{"compound": "orthorhombic B4O7Sr", "space_group": "Pmn2_1", "method": "HSEsol", "ΔHf [eV per atom]": -2.83, "measured": "formation enthalpy -3332.6 kJ/mol (orthorhombic, 298 K)"}
{"compound": "sillenite Bi12GeO20", "method": "r2SCAN+D4", "single-crystal elastic constant C33 [GPa]": 135, "single-crystal elastic constant C44 [GPa]": 27.2, "single-crystal elastic constant C66 [GPa]": 27.2, "measured": "C44 25.5 GPa (single crystal, constant electric field)"}
{"compound": "orthorhombic BNi3", "space_group": "Pnma", "method": "MACE-MPA-0 (a learned potential that was trained on PBE), at its own relaxed structure and not DFT's", "ΔHf [eV per atom]": -0.26, "measured": "formation enthalpy -88.9 kJ/mol, or -0.23 eV/atom (orthorhombic, 298 K)"}
{"compound": "monoclinic P2S6Zn2", "space_group": "C2/m", "method": "optB88-vdW", "ΔHf [eV per atom]": -0.45}
{"compound": "B1 PbTe", "method": "BLYP", "compression modulus [GPa]": 32, "measured": "bulk modulus 38.9 GPa (NaCl-type, 298 K, X-ray diffraction)"}
{"compound": "tetragonal InSe2Tl", "space_group": "I4/mcm", "method": "PBE0", "aggregate shear modulus [GPa]": 12.8, "isotropic Young's modulus [GPa]": 32.9, "isotropic transverse contraction ratio": 0.284, "single-crystal elastic constant C11 [GPa]": 39.4, "single-crystal elastic constant C12 [GPa]": 15.0, "single-crystal elastic constant C13 [GPa]": 12.4, "measured": "C11 42.11 GPa (single crystal, ultrasonic pulse-echo overlap), C12 12.59 GPa (single crystal, ultrasonic pulse-echo overlap), C13 8.93 GPa (single crystal, ultrasonic pulse-echo overlap)"}
{"compound": "cubic perovskite CaF3Rb", "method": "r2SCAN+D4", "compression modulus [GPa]": 56, "measured": "bulk modulus 50.33 GPa (cubic perovskite, 298 K, adiabatic, from single-crystal elastic constants, ultrasonic pulse)"}
{"compound": "GdFeO3", "space_group": "Pnma", "method": "PBE+D3", "V/N [Å³ per atom]": 11.5, "measured": "volume 11.50 Å³/atom (diffraction)"}
{"compound": "orthorhombic Ga2GeNa2S6", "space_group": "Fdd2", "method": "AM05", "V/N [Å³ per atom]": 24.1, "measured": "volume 23.31 Å³/atom (293 K, diffraction)"}
{"compound": "honeycomb IrLi2O3", "method": "rev-vdW-DF2", "V/N [Å³ per atom]": 9.1}
{"compound": "cubic CoSe2", "space_group": "Pa-3", "method": "optB86b-vdW", "ΔHf [eV per atom]": -0.32, "measured": "formation enthalpy -92.5 kJ/mol (298.15 K, from cell measurements at 343 to 431 K, electrochemical cell)"}
{"compound": "rock salt SeSr", "space_group": "Fm-3m", "method": "r2SCANh", "compression modulus [GPa]": 46, "measured": "bulk modulus 45 GPa (powder, high-pressure X-ray diffraction)"}